Computed values

Compound; Space group; Case; Method; Remark; ω_max(Γ) [cm⁻¹]; lab value
cubic perovskite PbZrO3; -; at 4 GPa; PET-OMat-S (machine-learned potential); without LO-TO splitting; 551; -
GaP; -; at the lattice parameters of InP; PBE+D3(BJ); without LO-TO splitting; 278; unstrained GaP (zinc blende, F-43m): highest zone-centre phonon 367.3 cm⁻¹ (300 K, Raman scattering)
Cs3La3Si2Cl4; Cc; -; PBE; without LO-TO splitting; 296; -
BaNi2GaSi; No. 107; -; MACE-MPA-0 (machine-learned potential); without LO-TO splitting; 327; -
zinc-blende CuCl; -; ε_[110] = +3%, uniaxial; PBE; without LO-TO splitting; 137; unstrained CuCl (F-43m): highest zone-centre phonon 173 cm⁻¹ (single crystal, 80 K, Raman)
B2NP; R3m; +1% biaxial strain in the (0001) plane; PBE; without LO-TO splitting; 964; -
hexagonal Lu2O3; -; +1.5% (0001) biaxial strain, out-of-plane dimension fixed; PBEsol; without LO-TO splitting; 505; unstrained Lu2O3 (Ia-3): highest zone-centre phonon 612 cm⁻¹ (Raman)
Ga2Al2AsSb3; No. 160; ε_[0001] = -0.75%, uniaxial; PET-OMat-S (machine-learned potential); without LO-TO splitting; 325; -
SiC; No. 51; -; PBE; without LO-TO splitting; 1042; SiC (3-layer polytype, F-43m): highest zone-centre phonon 795 cm⁻¹ (Raman)
B1 LiCl; -; ε_[001] = +1.6%, uniaxial; PBEsol; without LO-TO splitting; 219; LiCl (Fm-3m): highest zone-centre phonon 201 cm⁻¹ (film, far-infrared transmission)
Mg2HfTiO6; Pmm2; -; PBE; without LO-TO splitting; 818; -
Ce3ZrO8; No. 12; at 5 GPa; PBEsol; without LO-TO splitting; 594; -